Computed values

| Compound | Space group | Case | experiment | Method | Remark | Result |
|---|---|---|---|---|---|---|
| TiCrN2 | R-3m | - | - | MACE-MPA-0 (machine-learned potential) | - | volume per atom 8.9 Å3/atom |
| NbTiMoN3 | Amm2 | +1.6% biaxial strain in the (001) plane | - | PET-OMat-S (machine-learned potential) | - | volume per atom 10.6 Å3/atom |
| intermetallic MnFePtCo₅ | Pmmm | uniaxial strain ε = -1% along [010] | - | SCAN | - | magnetic moment 2.00 μ_B/atom |
| intermetallic FeCoPt | P3m1 | - | - | EAM (force field) | without LO-TO splitting | highest optical phonon frequency at Γ 274 cm^-1 |
| potassium nickel oxide K₂NiO₂ | I4/mmm | -1% (001) biaxial strain | unstrained K2NiO2 (I4/mmm): a = 3.953, c = 12.853 Å | DFT (PBEsol) | - | lattice constant a 3.879 Å; c lattice constant 12.70 Å; theoretical density 2.936 g/cm3; nearest-neighbor distance averaged over all atoms 2.099 Å; minimum distance from O to its nearest neighbors 1.685 Å; longest O bond length in the first coordination shell 1.685 Å |
| Ti3Hf2C2N3 | R3m | -2.4% biaxial strain in the (0001) plane | - | DFT (PBE) | - | volume per atom 10.4 Å3/atom |
| cubic F₆K₂Si | - | - | optical gap = 9.6 eV (powder, 7.3 K, exciton peak in synchrotron VUV luminescence excitation spectrum) | DFT (PBEsol) | - | calculated smallest direct gap 7.463 eV |
| Ag₃AsSe₃ | R3c | +1.5% (0001) biaxial strain | - | DFT (PBEsol) | - | harmonic mean of the directional hole effective masses 0.343 m₀; energy relative to the unstrained structure 1.718 meV per atom; avg. in-plane stress (+ = tension) 0.909 GPa |
| PtPd | R-3m | on the lattice of FePd | - | AM05 | - | D(E) averaged from about 0.2 eV below to about 0.2 eV above EF 1.656 states/eV per atom; ⟨vF⟩ 3.831 10⁵ m/s |
| TiO2 | Pnma | - | TiO2 (P42/mnm): volume = 10.40 Å³/atom (diffraction) | DFT (PBEsol) | - | volume per atom 16.5 Å3/atom |
| spinel Cr₂FeO₄ | - | - | - | HSE06 hybrid DFT | - | maximum spin magnetic moment on a single atom 3.371 μ_B |
| intermetallic W₄Ag | Fmmm | -1.2% (001) biaxial strain | - | MACE-MPA-0 (machine-learned potential) | - | energy relative to the unstrained structure 6.549 meV per atom; avg. in-plane stress (+ = tension) -5.482 GPa |
| zirconium sulfide ZrS₂ | Pca2₁ | - | - | GFN1-xTB (tight binding) | - | volume per atom 20.4 Å3/atom |
| tantalum vanadium molybdenum carbide TaVMoC₂ | R3m | - | - | PET-OMat-S (machine-learned potential) | without LO-TO splitting | highest optical phonon frequency at Γ 660 cm^-1 |
| hexagonal TeZn | P6₃mc | - | TeZn (zincblende, F-43m): static permittivity = 10.4 | DFT (PBE) | doubtful | total (electronic + ionic) dielectric constant 11.5 |
| intermetallic In₃Sn | I4/mmm | - | - | DFT (PBEsol) | - | lattice constant a 4.640 Å; c lattice constant 9.611 Å; theoretical density 7.433 g/cm3; nearest-neighbor distance averaged over all atoms 3.281 Å |
| BrNSr₂ | R3̄m | same cell size and shape as Sr₂NCl | - | DFT (PBE) | - | nearest-neighbor distance averaged over all atoms 2.755 Å; mean Br-site bond distance (CN = 6) 3.183 Å |
| Ti2SSe3 | P-3m1 | P-3m1 order with 25% unlike pairs | - | r2SCAN+rVV10 | - | D(E) averaged from about 0.4 eV below to about 0.4 eV above EF 0.249 states/eV per atom |
| paramelaconite (Cu₄O₃) | - | -4.5% (001) biaxial strain | - | DFT (PBE) | - | out-of-plane strain normal to (001) 4.708 % |
| Na3PaF8 | I4/mmm | +2.4% uniaxial strain along [001], other dimensions held | - | DFT (PBEsol) | without LO-TO splitting | highest optical phonon frequency at Γ 527 cm^-1 |
| P | - | isolated sheet, uniaxially strained by +1.6% along a shortest lattice vector, transverse dimensions unchanged | - | r2SCAN meta-GGA | - | CBM depth below vacuum 4.11 eV |
| PtSe2 | - | sheet | - | HSE06@PBE | - | calculated smallest direct gap 2.122 eV |
| CGeSnV | R3m | - | - | DFT-LDA | - | D(E) averaged from about 0.2 eV below to about 0.2 eV above EF 0.604 states/eV per atom; ⟨vF⟩ 5.060 10⁵ m/s |
| iridium platinum silicide IrPt₃Si₄ | Pm | +1.5% shear deformation between [001] and [010] | - | DFT (PBEsol) | - | D(E) averaged from about 0.2 eV below to about 0.2 eV above EF 0.245 states/eV per atom |
| CMg₃O | Cmme | - | - | MACE-MPA-0 (machine-learned potential) | - | minimum optical phonon frequency ω_min at the Γ point (imaginary modes negative) -68.53 cm^-1 |
| intermetallic PtCu | Pm3̄m | - | - | revPBE | doubtful: it includes the strain energy of another functional's geometry | relative energy vs. the P3m1 polymorph 17.26 meV per atom |
| gallium aluminum arsenide Ga₃AlAs₄ | P3m1 | - | - | MACE-MPA-0+D3(BJ) (machine-learned potential) | - | volume per atom 22.9 Å3/atom |
| F₆NaSb | Fm3̄m | uniaxial strain ε = +1.6% along [110] | - | PW91 | - | calculated E_gap 5.08 eV |
| In2GaPSb2 | Imm2 | - | - | DFT-LDA | doubtful | elastic Debye temperature θD 242.3 K |
| gallium aluminum antimonide GaAl₂Sb₃ | P3m1 | - | - | revTPSS | - | calculated smallest direct gap 0.659 eV |
| MoS₂Se₂Sn | Cm | - | - | DFT (PBE) | - | calculated E_gap 0.00 eV |
| dhcp Al | - | - | - | optB88-vdW | - | D(E) averaged from about 0.2 eV below to about 0.2 eV above EF 0.409 states/eV per atom |